{"compound": "M'-YTaO₄", "space_group": "#13", "method": "HSE06@PBE", "calculated band gap [eV]": 5.9, "experiment": "optical gap = 5.1 eV (at an unstated temperature, from absorption and luminescence, on a powder)"}